DFT results

| compound | space group | system | expt. | method | remark | result |
|---|---|---|---|---|---|---|
| rhombohedral O3Te(21-31) surface | R-3c | - | - | DFT (r2SCAN) | - | E_vac − E_VBM 6.33 eV |
| GaAl7O12 | R-3 | - | - | DFT (r2SCAN) | - | κ_L along a at 600 K (BTE, r2SCAN) 8.83 W/m-K; b-axis lattice thermal conductivity at 600 K from the Boltzmann transport equation with r2SCAN 8.83 W/m-K; lattice thermal conductivity along [001] at 600 K obtained by solving the BTE with r2SCAN force constants 9.54 W/m-K; phonon MFP at 50% of cumulative κ_L at 600 K from the Boltzmann transport equation with r2SCAN 32.5 nm; κ_L (avg., isotopically pure, 600 K, r2SCAN-BTE) 9.08 W/m-K; four-phonon contribution to the total scattering rate of heat-carrying phonons at 600 K (BTE, r2SCAN) 5.0 % |
| Sr7Sn(BO3)6 | R-3 | - | - | DFT (r2SCAN) | - | net spin moment 0.00 μB/atom |
| orthorhombic GeScSe3(010) surface | Cmc2_1 | - | - | r2SCAN+rVV10 | - | work function φ 5.76 eV |
| cubic BiPdS | P2_13 | - | - | r2SCAN, from the optical spectrum | - | plasma frequency of the conduction electrons 2.46 eV |
| rhombohedral Cl2GeSc2 | R-3m | - | - | r2SCAN+D4 | - | ΔE_f -1.79 eV/atom |
| tetragonal As4HgMgSi2 | I-4 | - | - | r2SCANh | - | low-frequency dielectric constant 13.7 |
| rhombohedral AsGaInP | R3m | temperature: 300, mass of: P, mass: 74.9 | - | Boltzmann equation in r2SCAN+rVV10, with P's mass set to 74.9 | - | orientation-averaged phonon thermal conductivity at room temperature from the Boltzmann transport equation using r²SCAN and a modified mass for one element 18.47 W/m-K; maximum directional κ_L at room temperature from the r2SCAN phonon Boltzmann transport equation with one element's mass modified 19.11 W/m-K; lattice thermal conductivity along the least conductive direction at room temperature (BTE, r2SCAN, one element's atomic mass modified) 17.17 W/m-K; lattice thermal conductivity anisotropy κ_max/κ_min at room temperature with one element's mass changed (BTE, r2SCAN) 1.11; direction-averaged κ_L at room temperature without isotope scattering (r2SCAN phonon BTE, modified atomic mass for one element) 18.58 W/m-K; average phonon linewidth-to-frequency ratio at room temperature from the r2SCAN Boltzmann transport equation with the mass of one element modified 0.77 % |
| kesterite-type Ag2GeS4Zn | - | - | - | TASK | - | computed min. direct gap minus E_g (TASK mGGA) 0.00 eV |
| cubic MnNi3 | Pm-3m | - | - | a learned potential, quasi-harmonic to first order, on a structure that the potential relaxed and DFT didn't | - | axial thermal expansivity (1/c)(dc/dT) at room temperature from an ML potential 12.0 10⁻⁶/K |
| tetragonal NiO4Ta | I4_1md | - | - | r2SCAN+U | - | density ρ 7.83 g/cm³; ΔE vs. competing phases 90 meV atom⁻¹ |
| schreibersite (Fe3P) | - | - | density = 7.11 g/cm³ (Fe3P type) | DFT (r2SCAN) | - | density ρ 7.25 g/cm³; ΔE vs. competing phases -25 meV atom⁻¹; cohesive energy 4.61 eV/atom; total DOS at the Fermi energy 0.49 per eV per atom |
| ZrS2 | P-3m1 | - | - | derived from AMSET without the carriers' screening of phonons (r2SCAN's bands fitted to HSE06's, with spin-orbit coupling), and from the phonons' Boltzmann equation (r2SCAN+rVV10) | - | ZT_max (n-type, T = 900 K, κ_ph scaled from 300 K) 0.423 |
| orthorhombic BeFe2O4(121) surface | Pnma | - | - | r2SCAN+U | - | E_vac − E_VBM 6.52 eV |
| rhombohedral PbTb2Te | R-3m | temperature: 300 | - | Boltzmann equation in r2SCAN | - | ⟨Γ/ω⟩ (phonon BTE, r2SCAN, 300 K) 0.60 %; off-diagonal share of the lattice thermal conductivity at room temperature from r2SCAN Boltzmann transport 0.86 % |
| tetragonal Ge2Hf2Mo | P4/mbm | - | - | r2SCAN, intrinsic part, bands filled at 300 K | - | r2SCAN SHC -697 ħ/e S/cm; r²SCAN intrinsic SHC for a spin current polarized along its flow direction 81 ħ/e S/cm |
| orthorhombic Mg7N6Si | Ibam | - | - | DD-RSH-CAM | - | computed energy gap 3.37 eV |
| trigonal AsBiHg | P3m1 | - | - | r2SCAN+rVV10 | - | K_0 29 GPa |
| monoclinic Fe7Ni2 | C2/m | - | - | DFT (r2SCAN) | - | ΔE_f -0.04 eV/atom |
| rhombohedral Fe8GaHf3 | R3m | - | - | DFT (r2SCAN) | - | V/N 14.0 A^3/atom |
| orthorhombic Al2SiTe | Pna2_1 | - | - | DFT (r2SCAN) | - | density ρ 3.29 g/cm³; ΔE vs. competing phases 44 meV atom⁻¹; cohesive energy 3.72 eV/atom |
| hexagonal As2In2Sr | P6_3/mmc | - | - | r2SCAN+rVV10 | - | net spin moment 0.00 μB/atom |
| monoclinic Au2Pd5 | C2/c | - | - | DFT (r2SCAN) | - | net spin moment 0.18 μB/atom |
| rhombohedral InMg2Pd3 | R-3m | - | - | r2SCAN, from the Fermi surface | - | mean plasma frequency 4.81 eV |
| SrZnSb2 | Pnma | (210) surface | - | DFT (r2SCAN) | - | E_surf 0.46 J m-2 |
| Zn2TeO5 | C2/c | O vacancy | - | the study of a defect (r2SCAN, against HSE06's band edges) | - | formation energy of the defect with the Fermi level at mid-gap, under growth conditions that favour it 1.17 eV |
| tetragonal MoNTa | P4/nmm | - | volume = 12.34 Å³/atom (diffraction) | r2SCAN, at 300 K with vibrations | - | r2SCAN volume at room temperature including vibrational effects 12.42 A^3/atom |
| Fe4Ni | R-3m | - | Fe0.8Ni0.2 (alloy): saturation moment per atom = 2.22 μB | DFT (r2SCAN) | - | maximum local moment m_max 2.98 μ_B; saturation magnetization 2.43 T; absolute DOS spin polarization at E_F 54 %; ferromagnetic stabilization energy relative to the lowest competing magnetic order 138 meV per magnetic atom |
| tetragonal Cd2HgMgSe4 | I-42m | - | - | HSE06 with spin-orbit coupling | - | HSE06+SOC band gap 1.48 eV; Δ_SO (HSE06+SOC) 0.390 eV; VBM spin splitting (HSE06) 0.000 meV; HSE06 linear spin-splitting constant α_VBM 0.08 eV Å; Rashba contribution to the spin texture at the valence band edge (HSE06) 0.00 %; fraction of the valence-band-edge spin texture along a single axis (HSE06) 51 % |
| rhodonite (MnSiO3) | P-1 | - | size of the birefringence = 0.014 (rhodonite, at 589 nm), refractive index = 1.72 (rhodonite, single crystal, at 589 nm, mean of the principal indices) | HSE06, on the structure from r2SCAN+U, of the electrons alone, at long wavelengths | - | optical anisotropy Δn 0.014; index of refraction (n) 1.730 |
| Li2Cu5Si4O14 | P-1 | - | - | r2SCAN+U | with a line 93% as strong at 983 cm⁻¹ | wavenumber of the strongest IR band 902 cm⁻¹ |
| rhombohedral MgO3Sb | R3 | - | - | r2SCAN's bands fitted to HSE06's (with spin-orbit coupling) | - | energy gap E_g of the band structure used, at the HSE06+SOC level 3.02 eV |